Computed values

| Compound | Symmetry | Case | Theory | Remark | Volume [Å³ per atom] | experiment |
|---|---|---|---|---|---|---|
| BaRhIrAl2 | I-4m2, no. 119 | - | DFT (PBEsol) | - | 20.1 | - |
| W6PtAl | Pm-3, no. 200 | - | DFT (r2SCAN) | - | 15.5 | - |
| LaRhGe3 | I4mm | - | mBEEF | - | 19.4 | - |
| IrSbAs | P21/c, no. 14 | - | PET-OMAD-S (machine-learned potential) | - | 19.6 | - |
| Ag4SnBi | P4/mmm, no. 123 | - | hybrid DFT (HSE06) | - | 21.1 | - |
| InTiAl2Sb4 | I-4, no. 82 | - | PET-OMat-S (machine-learned potential) | - | 32.2 | - |
| Cs2ZnSn | Cmcm, no. 63 | - | SevenNet-l3i5 (machine-learned potential) | doubtful: it relaxed to a cell whose proportions differ from the given one's by over 8% | 45.2 | - |
| MgSc2Ga | Fm-3m, no. 225 | - | DFT (PBEsol) | - | 19.6 | - |
| cupric fluoride | Cmce, no. 64 | - | rVV10 | - | 11.9 | CuF2 (P21/c): volume = 11.57 Å³/atom (diffraction) |
| LaYAl2 | P4/mmm | - | rMS-RPBEl | - | 25.5 | - |
| TiPd2In | Fm-3m | - | DFT (PBEsol) | - | 16.1 | - |
| HfFe5 | F-43m, no. 216 | P = 5 GPa | optB88-vdW | - | 12.5 | - |
| Sr2Cu2CoO2S2 | I4/mmm, no. 139 | - | vdW-DF | - | 16.8 | volume = 15.68 Å³/atom (diffraction) |
| Al2NP | P-4m2, no. 115 | -0.8% uniaxial strain parallel to [100] | DFT (PBEsol) | - | 14.7 | - |
| Hf3S4Te2 | C2/m, no. 12 | -2% isotropic strain within the (100) plane | r2SCAN+D3(BJ) | - | 25.9 | - |
| Cu2InAlSe4 | I-4, no. 82 | - | DFT (r2SCAN) | - | 23.1 | - |
| LiAuC2 | P-6m2, no. 187 | - | DFT-LDA | - | 14.8 | - |
| Pt3Ag2Cu | P-3m1, no. 164 | - | r2SCAN+SOC | - | 15.2 | - |
| Ti3Ir2NiInAl2 | Amm2 | - | hybrid DFT (HSE06) | - | 15.2 | - |
| CsCl-type cobalt monosilicide | Pm-3m, no. 221 | - | MS-B86bl | - | 10.6 | - |
| Sn2GeSi | Pmm2, no. 25 | -0.75% isotropic strain within the (001) plane | DFT (r2SCAN) | - | 27.6 | - |
| TiPt5P | P4/mmm, no. 123 | - | hybrid DFT (HSE06) | - | 15.0 | - |
| Al4NAs2Sb | I-4, no. 82 | - | hybrid DFT (HSE06) | - | 20.1 | - |
| Ti2Al | P-62m, no. 189 | - | DFT-LDA | - | 15.8 | - |
| Ba2Zn2SiGa | P-6m2 | - | PET-MAD-S 1.6 (machine-learned potential) | - | 27.6 | - |
| Ra2SrHf2O7 | I4/mmm | - | hybrid DFT (HSE06) | - | 16.0 | - |
| La4BiAsSb2 | P2/m, no. 10 | - | DFT (r2SCAN) | - | 34.3 | - |
| lithium zinc phosphate | I-4, no. 82 | - | MACE-MPA-0 (machine-learned potential) | - | 12.5 | LiZnPO4 (Cc): volume = 11.97 Å³/atom (diffraction) |
| ZrZnSn2 | P4/mmm, no. 123 | P = 1.5 GPa | hybrid DFT (HSE06) | - | 20.8 | - |
| BaSnN2 | I-42d | - | SOGGA | - | 17.9 | - |
| ScC3O6H3 | R3m | - | vdW-DF-cx | - | 8.5 | - |
| Mg2ZrO4 | Imma | - | r2SCAN+D3(BJ)-ATM | - | 11.7 | - |